Simulation summary

Mg3In2Se6 (R3) / DFT (PBEsol) / ρ_calc: 4.249 g/cm³ / nearest-neighbor distance averaged over all atoms: 2.558 Å / a-axis length: 7.225 Å / lattice parameter c: 20.13 Å / mean interatomic distance between magnesium and its 4 nearest neighbouring atoms: 2.571 Å
Hg3Cd2Se5 (R3m, No. 160) / r2SCAN meta-GGA / ρ_calc: 6.928 g/cm³ / nearest-neighbor distance averaged over all atoms: 2.667 Å / a-axis length: 4.362 Å / lattice parameter c: 53.31 Å / Cd-site bond length averaged over the 4 nearest neighbours: 2.661 Å
In3Al2As2NP2 (Cm, No. 8) / r2SCAN meta-GGA / ρ_calc: 4.740 g/cm³ / nearest-neighbor distance averaged over all atoms: 2.279 Å / a-axis length: 20.59 Å / b: 3.989 Å / lattice parameter c: 5.521 Å / angle β between the conventional lattice vectors a and c: 105.3 °
Ti8Fe2ZnCd (I4/mmm) / r2SCAN meta-GGA / ρ_calc: 5.960 g/cm³ / nearest-neighbor distance averaged over all atoms: 2.698 Å / a-axis length: 4.180 Å / lattice parameter c: 21.45 Å / mean interatomic distance between zinc and its 12 nearest neighbouring atoms: 2.918 Å / mean interatomic distance between cadmium and its 12 nearest neighbouring atoms: 2.918 Å
KSe (P63/mmc, No. 194) / HSE06 hybrid DFT / ρ_calc: 2.810 g/cm³ / nearest-neighbor distance averaged over all atoms: 2.896 Å / a-axis length: 5.279 Å / lattice parameter c: 11.56 Å / average Se-site bond length (first coordination sphere): 2.413 Å
GaB4N4P (R3m, No. 160) / r2SCAN meta-GGA / ρ_calc: 4.096 g/cm³ / nearest-neighbor distance averaged over all atoms: 1.630 Å / a-axis length: 2.832 Å / lattice parameter c: 35.01 Å / Ga-site bond length averaged over the 4 nearest neighbours: 1.858 Å
AuGaSTe (I212121, No. 24) / r2SCAN meta-GGA / ρ_calc: 6.952 g/cm³ / nearest-neighbor distance averaged over all atoms: 2.467 Å / a-axis length: 5.872 Å / b: 6.102 Å / lattice parameter c: 11.37 Å / Au-site bond length averaged over the 4 nearest neighbours: 2.645 Å
Nb2Cr (I4/mcm, No. 140) / r2SCAN meta-GGA / ρ_calc: 8.010 g/cm³ / nearest-neighbor distance averaged over all atoms: 2.621 Å / a-axis length: 6.193 Å / lattice parameter c: 5.142 Å / Cr-site bond length averaged over the 10 nearest neighbours: 2.632 Å
Al2Ga2SbAs3 (Pmm2, No. 25) / HSE06 hybrid DFT / ρ_calc: 4.590 g/cm³ / nearest-neighbor distance averaged over all atoms: 2.495 Å / a-axis length: 4.104 Å / b: 4.104 Å / lattice parameter c: 11.60 Å / Sb-site bond length averaged over the 4 nearest neighbours: 2.611 Å
Ti4CN3 (Pmmm, No. 47) / r2SCAN meta-GGA / ρ_calc: 5.268 g/cm³ / nearest-neighbor distance averaged over all atoms: 2.121 Å / a-axis length: 3.011 Å / b: 4.259 Å / lattice parameter c: 6.034 Å / Ti-site bond length averaged over the 6 nearest neighbours: 2.131 Å
Hf2NbAlC4 (Pmmm, No. 47) / DFT (PBEsol) / ρ_calc: 9.572 g/cm³ / nearest-neighbor distance averaged over all atoms: 2.231 Å / a-axis length: 3.195 Å / b: 4.461 Å / lattice parameter c: 6.390 Å / Nb-site bond length averaged over the 6 nearest neighbours: 2.235 Å
AlAsO4 (F-43m) / HSE06 hybrid DFT / ρ_calc: 2.306 g/cm³ / nearest-neighbor distance averaged over all atoms: 1.670 Å / a-axis length: 7.818 Å / As-site bond length averaged over the 4 nearest neighbours: 1.658 Å [expt.: AlAsO4 (trigonal, P3121): density 3.359 g/cm³]
TiMoWAl (P4mm, No. 99) / r2SCAN meta-GGA / ρ_calc: 9.374 g/cm³ / nearest-neighbor distance averaged over all atoms: 2.717 Å / a-axis length: 3.226 Å / lattice parameter c: 6.037 Å / Mo-site bond length averaged over the 14 nearest neighbours: 2.904 Å
V4ZnAlC2 (P-6m2, No. 187) / r2SCAN meta-GGA / ρ_calc: 5.609 g/cm³ / nearest-neighbor distance averaged over all atoms: 2.182 Å / a-axis length: 2.897 Å / lattice parameter c: 13.04 Å / Zn-site bond length averaged over the 12 nearest neighbours: 2.813 Å
NaLuSe2 (R-3m, No. 166) / DFT (PBEsol) / ρ_calc: 6.162 g/cm³ / nearest-neighbor distance averaged over all atoms: 2.840 Å / a-axis length: 4.007 Å / lattice parameter c: 20.69 Å / Lu-site bond length averaged over the 6 nearest neighbours: 2.792 Å
MgSiPBi (I212121, No. 24) / HSE06 hybrid DFT / ρ_calc: 4.683 g/cm³ / nearest-neighbor distance averaged over all atoms: 2.457 Å / a-axis length: 5.913 Å / b: 6.244 Å / lattice parameter c: 11.23 Å / Bi-site bond length averaged over the 4 nearest neighbours: 2.730 Å
Cu2PdSn (P4/mmm) / DFT (PBEsol) / ρ_calc: 10.10 g/cm³ / nearest-neighbor distance averaged over all atoms: 2.732 Å / mean interatomic distance between palladium and its 12 nearest neighbouring atoms: 2.735 Å / mean interatomic distance between copper and its 12 nearest neighbouring atoms: 2.735 Å
Ag2Zn3 (R-3m, No. 166) / r2SCAN meta-GGA / ρ_calc: 8.974 g/cm³ / nearest-neighbor distance averaged over all atoms: 2.658 Å / a-axis length: 4.421 Å / lattice parameter c: 13.51 Å / Ag-site bond length averaged over the 14 nearest neighbours: 2.884 Å
Li3PS4 (I-42m, No. 121) / r2SCAN meta-GGA / ρ_calc: 1.913 g/cm³ / nearest-neighbor distance averaged over all atoms: 2.201 Å / a-axis length: 5.566 Å / lattice parameter c: 10.09 Å / Li-site bond length averaged over the 4 nearest neighbours: 2.449 Å
CaCu2SiS4 (I-42m) / r2SCAN meta-GGA / ρ_calc: 3.428 g/cm³ / nearest-neighbor distance averaged over all atoms: 2.257 Å / a-axis length: 5.875 Å / lattice parameter c: 9.079 Å / Ca-site bond length averaged over the 4 nearest neighbours: 2.745 Å
V4AlMo3 (Fmmm, No. 69) / r2SCAN meta-GGA / ρ_calc: 7.516 g/cm³ / nearest-neighbor distance averaged over all atoms: 2.632 Å / a-axis length: 6.133 Å / b: 8.557 Å / lattice parameter c: 8.733 Å / Al-site bond length averaged over the 8 nearest neighbours: 2.650 Å
YNi2Si2 (I4/mmm, No. 139) / DFT (PBEsol) / ρ_calc: 5.996 g/cm³ / nearest-neighbor distance averaged over all atoms: 2.427 Å / a-axis length: 3.912 Å / lattice parameter c: 9.498 Å / Y-site bond length averaged over the 16 nearest neighbours: 3.047 Å [expt.: a = 3.963, c = 9.544 Å (powder X-ray diffraction)]
CaB2SiS6 (P1, No. 1) / r2SCAN meta-GGA / ρ_calc: 2.554 g/cm³ / nearest-neighbor distance averaged over all atoms: 2.049 Å / a-axis length: 5.669 Å / b: 5.742 Å / lattice parameter c: 5.955 Å / Ca-site bond length averaged over the 21 nearest neighbours: 3.577 Å
PdPt5Sn2 (I4/mmm, No. 139) / r2SCAN meta-GGA / ρ_calc: 16.86 g/cm³ / nearest-neighbor distance averaged over all atoms: 2.841 Å / a-axis length: 5.682 Å / lattice parameter c: 8.048 Å / mean interatomic distance between platinum and its 12 nearest neighbouring atoms: 2.842 Å / mean interatomic distance between palladium and its 12 nearest neighbouring atoms: 2.842 Å
Mg3CdSe4 (P-43m, No. 215) / r2SCAN meta-GGA / ρ_calc: 3.879 g/cm³ / nearest-neighbor distance averaged over all atoms: 2.582 Å / a-axis length: 5.987 Å / mean interatomic distance between magnesium and its 4 nearest neighbouring atoms: 2.572 Å / mean interatomic distance between cadmium and its 4 nearest neighbouring atoms: 2.656 Å
SrSnO3 (R-3, No. 148) / r2SCAN meta-GGA / ρ_calc: 5.741 g/cm³ / nearest-neighbor distance averaged over all atoms: 2.139 Å / a-axis length: 5.610 Å / lattice parameter c: 16.20 Å / mean interatomic distance between strontium and its 3 nearest neighbouring atoms: 2.425 Å [expt.: SrSnO3 (orthorhombic, Pnma): density 6.56 g/cm³ (powder, X-ray density)]
Li2B2STe2Se (C2, No. 5) / r2SCAN meta-GGA / ρ_calc: 4.274 g/cm³ / nearest-neighbor distance averaged over all atoms: 2.181 Å / a-axis length: 10.65 Å / b: 6.045 Å / lattice parameter c: 5.635 Å / angle β between the conventional lattice vectors a and c: 120.6 °
Ti2Nb (Cmcm) / r2SCAN meta-GGA / ρ_calc: 5.941 g/cm³ / nearest-neighbor distance averaged over all atoms: 2.759 Å / a-axis length: 8.379 Å / b: 5.349 Å / lattice parameter c: 4.706 Å / Nb-site bond length averaged over the 12 nearest neighbours: 2.933 Å
PtGaAgZn (P4mm) / r2SCAN meta-GGA / ρ_calc: 11.46 g/cm³ / nearest-neighbor distance averaged over all atoms: 2.728 Å / a-axis length: 2.869 Å / lattice parameter c: 7.711 Å / Ga-site bond length averaged over the 12 nearest neighbours: 2.862 Å
BeZnSeTe (R3m, No. 160) / r2SCAN meta-GGA / ρ_calc: 5.100 g/cm³ / nearest-neighbor distance averaged over all atoms: 2.404 Å / a-axis length: 4.007 Å / lattice parameter c: 39.47 Å / Be-site bond length averaged over the 4 nearest neighbours: 2.384 Å
Na3LiCu4S4 (C2/m, No. 12) / HSE06 hybrid DFT / ρ_calc: 3.666 g/cm³ / nearest-neighbor distance averaged over all atoms: 2.488 Å / a-axis length: 16.94 Å / b: 3.922 Å / lattice parameter c: 6.817 Å / angle β between the conventional lattice vectors a and c: 113.6 °
HfZr3GeSi (C2) / r2SCAN meta-GGA / ρ_calc: 7.844 g/cm³ / nearest-neighbor distance averaged over all atoms: 2.775 Å / a-axis length: 5.323 Å / b: 9.400 Å / lattice parameter c: 5.382 Å / angle β between the conventional lattice vectors a and c: 119.6 °